DFT results

Formula; Symmetry; System; Method; Remark; Calculated smallest direct gap [eV]; experimental value
rhombohedral Al2PAs; R3m, No. 160; (11-20) slab, slab thickness = 3.9 Å; PBE0@PBE; -; 3.657; -
rhombohedral GeBiSbTe4; R3m, No. 160; 2D form, 1L; LDA; -; 0.515; bulk GeBiSbTe4 (trigonal, R-3m): band gap 0.2 eV
α-cristobalite silicon dioxide; P43212, No. 96; (100) slab, slab thickness = 5.0 Å; HSE06@PBE; -; 7.707; bulk SiO2 (P42/mnm): optical gap 8.75 eV (single crystal, 290 K, optical absorption threshold)
Cu2SnS3; Cc; (010) surface, 17.2 Å film; HSE06; -; 0.879; -
indium(III) nitride; -; (11-20) slab, slab thickness = 8.8 Å; HSE06; -; 1.260; bulk InN (wurtzite, P63mc): band gap 0.7 eV (298 K, approximate)
corundum-type indium(III) sulfide; -; (0001) slab, slab thickness = 5.9 Å; rSCAN; -; 1.843; bulk In2S3 (β, I41/amd): smallest direct gap 2.03 eV (300 K, optical)
Sn4Se3S5; Cm; sheet, 2 layers; HSE06@PBE; -; 1.665; bulk SnS1.25Se0.75 (alloy, P-3m1): optical gap 1.71 eV (300 K, piezoreflectance)
monoclinic silver tetrachloroaluminate; C2/m, No. 12; -; HSE06@PBE; -; 4.717; -
rock-salt YbS; Fm-3m; (001) surface, 11.3 Å film; HSEsol; 4f levels left out; 2.883; -
cubic Cu4OSe; P-43m, No. 215; (110) slab, slab thickness = 13.2 Å; PBEsol; -; 0.424; -
tetragonal zirconium dioxide; -; (100) slab, slab thickness = 10.8 Å; PBE; -; 3.512; ZrO2 (tetragonal, P42/nmc): smallest direct gap 5.87 eV (film, nanostructure, 5 nm layers in Al2O3 nanolaminate, Al2O3 absorption subtracted, optical transmission and reflection)
tetragonal lithium hydroxide; P4/nmm, No. 129; 2D form, number of layers: 2; r2SCAN+D3(BJ); -; 4.667; -
Pb5S4Te; R-3m; (11-20) surface, 4.3 Å film; HSE03; -; 2.085; -
α-sodium metaaluminate; -; (11-20) slab, slab thickness = 7.2 Å; PBEsol+D3(BJ); -; 2.937; -
trigonal Sc2Ge2Se5; P-3m1, No. 164; 2D form, number of layers: 2; rVV10; -; 0.933; -
SiGe; Iba2; (100) surface, 10.2 Å film, hydrogen-capped; PBE; doubtful: the gap is so narrow that the bands may be crossed or inverted; 0.104; -